B2 nickel monoaluminide, at 1.5 GPa by r2SCAN+rVV10 -> mean atomic volume 11.6 Å³ per atom; vs experiment: NiAl (Pm-3m) at ambient pressure: volume = 11.96 Å³/atom (diffraction)